* RuMo<sub>2</sub>Te<sub>4</sub> in P1, no. 1, neutral tellurium antisite on the molybdenum site (TeMo) (site 3 of 4), 28-atom supercell: DFT (PBEsol) calculated gap between filled and empty levels 0.000 eV
* VPtGa in I4mm, (100) surface, 9.7 Å film: v2-sregTM calculated band gap 0.00 eV
* ordered Hf<sub>1.5</sub>Zr<sub>0.5</sub>Pd in P4mm, no. 99: N12-SX calculated band gap 0.00 eV
* ordered Ga<sub>0.25</sub>Al<sub>0.75</sub>P<sub>0.25</sub>As<sub>0.75</sub> in Amm2, no. 38, substitutional germanium on the arsenic site (GeAs) (next to 4 Al), sublattice concentration 1/18: AM05 (remark: doubtful: it includes the strain energy of another functional's geometry) substitution energy 1.93 eV
* Zn<sub>3</sub>Mg<sub>4</sub> in P6<sub>3</sub>/m, no. 176, (0001)-oriented surface, 6.9 Å thick film: r2SCAN meta-GGA surface energy 0.72 J/m2
* Al<sub>2</sub>NiPd<sub>6</sub> in Fmmm, no. 69: HSE06 hybrid DFT calculated band gap 0.00 eV
* Cu<sub>4</sub>IrHf in F-43m, no. 216: HSE06 hybrid DFT density of states within about 0.4 eV of the Fermi level 0.510 states/eV per atom
* MgVO3 in Cmcm, (010) surface, 5.1 Å film: HSE12s electron affinity 3.19 eV
* Co<sub>3</sub>Mo<sub>3</sub>Nb in P-6m2, no. 187: PET-OMat-S (machine-learned potential) transverse speed of sound in a polycrystal 3.447 km/s, elastic Debye temperature 478.6 K
* δ-SnAu in P6<sub>3</sub>/mmc, no. 194: r2SCAN+D3(BJ)-ATM density of states within about 0.4 eV of the Fermi level 0.316 states/eV per atom
* tin(II) sulfide in I4/m, no. 87, (100)-oriented surface, 16.6 Å thick film: r2SCAN meta-GGA electron affinity 3.89 eV [lab value: SnS (orthorhombic (GeS-type, Pnma)): electron affinity = 3.78 eV ((100) face, photoemission plus optical absorption)]
* strontium orthostannate in Cmce, no. 64, substitutional indium on the strontium site (InSr), sublattice concentration 1/8: HSE06 hybrid DFT (remark: doubtful: a label or description may not fit the structure that was computed) mean distance from the doped site to its 8 nearest neighbours 2.781 Å